{"compound": "(112̄0) trigonal MgBe₃O₄ surface", "space_group": "P3m1, #156", "system": "5.7 Å thin film", "method": "HSE06@PBE", "theoretical smallest direct gap [eV]": 5.746}
{"compound": "(010) orthorhombic SnGeO₄ surface", "space_group": "Cmmm, #65", "system": "6.6 Å thin film", "method": "HSE06@PBE", "theoretical smallest direct gap [eV]": 2.679}
{"compound": "hexagonal indium(II) sulfide (InS)", "space_group": "P6₃/mmc, #194", "system": "sheet, layer count 1", "method": "HSE06@PBE", "theoretical smallest direct gap [eV]": 2.717, "experimental value": "bulk InS (orthorhombic, Pnnm): smallest direct gap 2.58 eV (single crystal, 10 K, optical absorption)"}
{"compound": "rhombohedral antimony(III) sulfide (Sb₂S₃)", "space_group": "R3̄m, #166", "system": "sheet, layer count 1", "method": "PBE+D3", "theoretical smallest direct gap [eV]": 1.079, "experimental value": "bulk Sb2S3 (Pnma): smallest direct gap 1.72 eV (single crystal, optical absorption)"}